DFT results

Crystal  Symmetry  Case  experimental value  Theory  Average volume per atom [Å3/atom]
HfZrTi2O8  Pm  -1% uniaxial strain along [001]  -  PET-OMAD-S (machine-learned potential)  18.5
A15 Mo₃Os  -  ε_biax = +2.4% in the (001) plane  unstrained Mo3Os (Pm-3n): volume 15.33 Å³/atom (diffraction)  DFT-PBEsol  15.6